{"compound": "rhombohedral ordered RuGe₀.₇₅Sn₀.₂₅", "space_group": "R3, rhombohedral", "system": "(0001)-plane biaxial strain: +1.6%", "method": "DFT-PBEsol", "strain normal to the (0001) plane [%]": -1.171}
{"compound": "L12 Pt₃Sn", "space_group": "Pm3̄m, cubic", "system": "(110)-plane biaxial strain: -2.25%", "method": "DFT (r2SCAN)", "theoretical band gap [eV]": 0.00}
{"compound": "monoclinic Cr₃MnSe₄", "space_group": "P2/m, monoclinic", "method": "WC", "remark": "not the ground state", "density of states within about 0.2 eV of the Fermi level [states/eV per atom]": 0.615, "spin polarisation near the Fermi level [%]": 19.15, "largest spin moment on one atom [μB]": 3.693}
{"compound": "hexagonal Ir₁₁Ni", "space_group": "P6̄m2, hexagonal", "system": "under 2 GPa pressure", "method": "DFT-PBE", "remark": "without LO-TO splitting", "top optical phonon [cm-1]": 248}
{"compound": "beta-Zn2P2O7", "space_group": "C2/m", "method": "SCAN", "theoretical band gap [eV]": 4.14}
{"compound": "hexagonal LuAuSn", "space_group": "P6₃mc, hexagonal", "expt.": "LuAuSn (F-43m): volume = 23.58 Å³/atom (diffraction)", "method": "MACE-MPA-0 (machine-learned potential)", "volume [Å³/atom]": 23.0}
{"compound": "Mg3P2", "space_group": "P-3m1", "method": "PW91", "elastic Debye temperature [K]": 432.2}
{"compound": "Sn4GeSTe4", "space_group": "R3m", "system": "+3% biaxial strain in the (11-20) plane, other dimensions held", "method": "DFT-PBE", "mean distance to the nearest neighbour [Å]": 2.983, "shortest distance from S to its first shell of neighbours [Å]": 2.825, "longest distance from S to its first shell of neighbours [Å]": 3.377}